Calculated properties

We ran rVV10 on a (110)-oriented surface of rocksalt SrS (thickness t = 6.3 Å) and found that its electron affinity (EA) is 2.77 eV. When a (100)-oriented surface of orthorhombic Pb₄SnS₃Se₂ (Imm2) (thickness t = 8.4 Å) is calculated with EV93, the ionisation energy is 4.17 eV. When a neutral Fe-on-Ni antisite in Fe4CoPd2Ni (P4/mmm) (32-atom cell) is calculated with PBEsol, the near-Fermi-level density of states (DOS, window half-width ≈ 0.4 eV) is 0.988 states/eV per atom, the spin polarization near EF is -42.10 %, the net spin magnetisation per cell is 56.53 Bohr magnetons and the maximum local spin moment is 2.738 Bohr magnetons. When tetragonal ordered InP₀.₂As₀.₈ (I4/mmm) is calculated with PBEsol, the volume is 22.1 Å³ per atom. When a nanosheet of monoclinic SnSe₅ (C2/m) (4L) is calculated with r²SCAN, the ionisation energy is 5.90 eV. We ran HSE06 on C substituting for Si (C_Si) in wadsleyite (Mg₂SiO₄) (site fraction 1/8) and found that its length of lattice vector a is 5.662 Å, its lattice parameter b is 11.52 Å, its c is 8.237 Å and its relative change in volume per atom is -0.156 %. We ran LDA on a nanosheet of orthorhombic ordered SnS₀.₅Se₀.₅ (Pmc2₁) (1 monolayer) and found that its cleavage energy is 0.47 J/m2. When W is calculated with SG4, the near-Fermi-level density of states (DOS, window half-width ≈ 0.4 eV) is 0.471 states/eV per atom, the GH is 159.2 GPa, the aggregate Young's modulus Y (VRH) is 410.9 GPa, the single-crystal elastic constant C11 is 548.5 GPa, the single-crystal elastic constant C12 is 216.5 GPa and the single-crystal elastic constant C44 is 154.8 GPa. In the lab, it shows a shear modulus of 160 GPa (298 K, annealed), a Young's modulus of 411 GPa (fiber), a C11 of 522.39 GPa (cubic, single crystal, 297 K), a C12 of 205 GPa (single crystal, 293 K) and a C44 of 160.7 GPa (single crystal, 300 K, adiabatic). When a (010)-oriented surface of orthorhombic YNbN₂O (Pmc2₁) (thickness t = 18.5 Å) is calculated with r²SCAN+D3(BJ), the electron affinity (EA) is 2.96 eV. We ran optB88-vdW on a neutral Se monovacancy (V_Se) (site 5 of 9) in triclinic Hf₄TaSSe₉ (P1) (30-site supercell) and found that its near-Fermi-level density of states (DOS, window half-width ≈ 0.4 eV) is 0.252 states/eV per atom. When Fe substituting for Cd (Fe_Cd) in NaCl-type CdSe (site fraction 1/16) is calculated with PBEsol, the length of lattice vector a is 5.617 Å, the average nearest-neighbor distance at the 6-coordinate dopant site is 2.639 Å and the relative change in volume per atom is -1.256 %. When a (100)-oriented film of CsRbCaCl₄ (t ≈ 8 Å, outermost Ca atoms replaced with Sr) is calculated with HSEsol, the calculated direct band gap is 5.766 eV. When a (110)-oriented surface of tetragonal ordered TaW₀.₅Mo₀.₅ (P4/mmm) (thickness t = 6.8 Å) is calculated with r²SCAN, the calculated energy band gap is 0.00 eV. We ran r²SCAN on the (100) surface of MgGa2GeN4 (I-42m) (11.4 Å film) and found that its calculated direct band gap is 0.383 eV. We ran MACE-MPA-0 (machine-learned potential) on a neutral Mo monovacancy (V_Mo) in hexagonal Nb₂MoN₃ (P-6m2) (supercell size: 48 atoms, reference: pure elements) and found that its formation energy is -1.17 eV. We ran r²SCAN on Pd substituting for Co (Pd_Co) in cubic Mn₂CoGe (F-43m) (site fraction 1/8) (remark: doubtful: the cells may be in different spin or electronic states, so their differences needn't come from the stated change) and found that its near-Fermi-level density of states (DOS, window half-width ≈ 0.4 eV) is 0.531 states/eV per atom, its spin polarization near EF is -10.91 %, its net spin magnetisation per cell is 55.66 Bohr magnetons and its maximum local spin moment is 3.760 Bohr magnetons. We ran HISS on a (100)-oriented surface of monoclinic GeO₂ (C2/m) (thickness t = 13.7 Å) and found that its ionisation energy is 10.63 eV. We ran HSE06 on triclinic KSn₂Se₂S₂ (P1) and found that its volume is 32.2 Å³ per atom. We ran PBEsol on tetragonal Y₅LuRu₄Ni₂ (I4/mmm) and found that its bulk modulus K is 115 GPa. We ran LDA on a neutral Mo monovacancy (V_Mo) in monoclinic ordered W₀.₇₅Mo₀.₂₅ (C2/m) (Mo-rich case, periodic cell with 32 atoms) (remark: doubtful: it includes the strain energy of another functional's geometry) and found that its formation energy is 3.53 eV. We ran r²SCAN on RbLiSnBr3Cl3 (P1) (remark: doubtful) and found that its mh* (harmonic average over directions) is 3.200 m_e. We ran r²SCAN on a neutral N interstitial (Nᵢ) in trigonal InAl₅N₃P₃ (P3m1) (48-site supercell) and found that its near-Fermi-level density of states (DOS, window half-width ≈ 0.4 eV) is 0.123 states/eV per atom. We ran HSE03 on rhombohedral Sn₃PO₄F₃ (R3) and found that its calculated largest gap near EF is 4.701 eV and its calculated gap between the highest occupied and lowest unoccupied levels is 4.701 eV. Experimentally, Sn3PO4F3 (R3) has an optical gap of 4.31 eV (at room temperature, by diffuse reflectance, on a powder). We ran r²SCAN on Nb substituting for Zr (Nb_Zr) in tetragonal Ca₃ZrPd₄ (P4/mmm) (site fraction 1/4) and found that its near-Fermi-level density of states (DOS, window half-width ≈ 0.4 eV) is 0.465 states/eV per atom. When monoclinic Hf₂Ni₂BiSb (C2/m) is calculated with r²SCAN+D3(BJ) (remark: doubtful: the average over energy may be far from the value at the Fermi level itself, and can even change the other way), the near-Fermi-level density of states (DOS, window half-width ≈ 0.4 eV) is 0.540 states/eV per atom. We ran LDA on Sn substituting for Al (Sn_Al) in cubic ScCu₄Al (F-43m) (site fraction 1/4) and found that its near-Fermi-level density of states (DOS, window half-width ≈ 0.4 eV) is 0.299 states/eV per atom. When the neutral O interstitial (Oᵢ) in orthorhombic Ta₁₃W₃ (Amm2) (Ta-rich case, periodic cell with 32 atoms) is calculated with r²SCAN, the formation energy is -3.96 eV. We ran rVV10 on a (0001)-oriented surface of trigonal CoNi₂ (P-3m1) (thickness t = 12.0 Å) (remark: doubtful: it includes the strain energy of another functional's geometry) and found that its surface energy σ is 2.05 J/m2. When a (11-20)-oriented surface of rhombohedral Ga₂AlB₂As₅ (R3m) (thickness t = 7.5 Å) is calculated with PBEsol, the surface energy σ is 0.56 J/m2. We ran PBEsol on rhombohedral Ga₂B₅N₆P (R3m) and found that its near-Fermi-level density of states (DOS, window half-width ≈ 0.4 eV) is 0.049 states/eV per atom. When Si substituting for Ga (Si_Ga) in orthorhombic GaAl₂As₂Sb (Imm2) (site fraction 1/9) is calculated with revTPSS, the calculated largest gap near EF is 0.749 eV and the calculated gap between the highest occupied and lowest unoccupied levels is 0.000 eV. When a (100)-oriented film of AuGeTe₄ (roughly 10 angstroms thick, using the ordered phase's crystallographic axes, outermost tellurium atoms replaced by selenium) is calculated with rMS-RPBEl (remark: doubtful), the near-Fermi-level density of states (DOS, window half-width ≈ 0.2 eV) is 0.434 states/eV per atom.